How well do first-principles methods describe Sm2SiO4Te (Pbcm)?

Volume: calculated: DFT-r2SCAN 15.48 Å³/atom | measured: 15.22 Å³/atom (diffraction)